Calculated properties

crystal  symmetry  case  experiment  method  remark  result
Ga4Sr3 (100)  No. 71  6.4 Å thick film  -  r2SCAN  -  surface formation energy 0.80 J/m^2
BaGe7P12  R-3  -  a = 12.631 Å (powder X-ray diffraction)  r2SCAN  -  unit cell dimension a 12.73 Å; unit-cell parameter c 9.331 Å
Pb4S3Se  Pmmn  (100) surface, 8.4 Å film  -  WC  -  EA 3.22 eV
Co2Ni (001)  No. 141  5.2 Å thick film  -  PBEsol+SOC  doubtful  total magnetic moment per atom 1.44 μB per atom